How well do first-principles methods describe Nb2P5 (Pnma)?

Band gap: calculated: PBE 0.00 eV; r²SCAN 0.00 eV | measured: 0 eV (a metal, no gap)